| Crystal | Symmetry | System | experiment | Functional | Remark | Volume [Å³/atom] |
|---|---|---|---|---|---|---|
| C5 Ta6 | C2/m | - | - | PBEsol | - | 11.8 |
| B2 ZrIr | - | - | volume 18.26 Å³/atom (diffraction) | SevenNet-0 (machine-learned potential) | - | 18.2 |
| hafnium nitride (HfN) | Fm-3m | at 9 gigapascals | HfN (Fm-3m) at ambient pressure: volume 11.53 Å³/atom (diffraction) | PBEsol | - | 11.0 |
| LaTiPt2 | Fm-3m | - | - | MACE-MPA-0 (machine-learned potential) | not the ground state | 20.4 |
| hexagonal close-packed palladium | - | - | Pd (Fm-3m): volume 14.71 Å³/atom (diffraction) | optB86b-vdW | - | 15.0 |
| chalcopyrite silver aluminum selenide | - | - | volume 23.83 Å³/atom (diffraction) | r2SCAN | - | 24.6 |
| In2 N1 P1 | P3m1 | - | - | CHGNet 0.3.0 (machine-learned potential) | - | 20.7 |
| SnZrSi2O8 | P3m1 | - | - | PBEsol | - | 22.2 |
| Bi1 Br1 Hg2 | R-3m | at 2 gigapascals | - | LDA | - | 26.6 |
| 2H-indium arsenide | - | - | InAs (F-43m): volume 27.79 Å³/atom (diffraction) | PET-OMAD-S+D3(BJ) (machine-learned potential) | - | 27.4 |
| O6 Pb1 Sr1 Ti2 | Fm-3m | [001] axis strained uniaxially by +2% | - | PET-MAD-S 1.6+D3(BJ) (machine-learned potential) | - | 12.0 |
| thallium bismuth selenide (TlBiSe2) | R-3m | - | - | WC | - | 28.7 |
| Si2GeO6 | C2 | +0.8% biaxial strain in the (001) plane | - | PBEsol | - | 13.2 |
| B2 LuAg | - | - | - | r2SCAN | - | 22.0 |
| As1 I1 Mg2 | R3m | at 2 gigapascals | - | PET-OMAD-S (machine-learned potential) | - | 28.9 |
| In1 N1 Pb2 | Cmcm | - | - | PET-MAD-S 1.6 (machine-learned potential) | - | 23.5 |
| hexagonal-diamond Ge | P63/mmc | - | Ge (Fd-3m): volume 22.64 Å³/atom (298 K, diffraction) | r2SCAN | - | 22.9 |
| TaWC2 | C2/m | -0.75% biaxial strain in the (001) plane | - | PBEsol | - | 10.5 |
| TiCo2NiSi2 | Pmc21 | - | - | PBEsol | - | 11.4 |
| ordered Mg1.5Cd0.5NI | Cmm2 | [010] axis strained uniaxially by +0.8% | - | PBE+D3 | - | 22.8 |
| Cd3 Pb1 Se4 | R3m | - | - | optB88-vdW | - | 32.5 |
| ordered Cd0.5Zn0.5O | Cmmm | - | - | MACE-MPA-0 (machine-learned potential) | - | 15.3 |
| ordered ZnS0.5Se0.5 | P3m1 | at 1 gigapascals | - | r2SCAN+D3(BJ) | - | 20.5 |
| ordered Al0.75In0.25P | P-43m | - | - | LDA | - | 21.1 |
| Cl1 F1 Sr1 | P63/mmc | - | Cl1 F1 Sr1 (P4/nmm): volume 19.74 Å³/atom (diffraction) | PBEsol | - | 20.2 |
| As1 Fe6 Sn1 | P-6m2 | -2% biaxial strain parallel to (0001) | - | CHGNet 0.3.0 (machine-learned potential) | - | 12.7 |
| ordered Ga4Sn0.5Ge0.5O8 | P-1 | - | - | r2SCAN | - | 11.3 |
| double perovskite barium magnesium tungstate | - | -1.6% biaxial strain parallel to (001) | unstrained Ba2MgWO6 (Fm-3m): volume 13.32 Å³/atom (diffraction) | optB88-vdW | - | 13.4 |
| germanium carbide (GeC) | P63/mmc | at 0.5 gigapascals | - | rev-vdW-DF2 | - | 15.8 |
| Cd3 S2 Se1 | I-4m2 | - | - | SCAN | - | 26.3 |
| CoNiSi2 | Pmc21 | -1.6% biaxial strain in the (001) plane | - | PET-OMat-S (machine-learned potential) | - | 11.7 |
| Ga2AlP2As | P3m1 | - | - | PBE | - | 21.8 |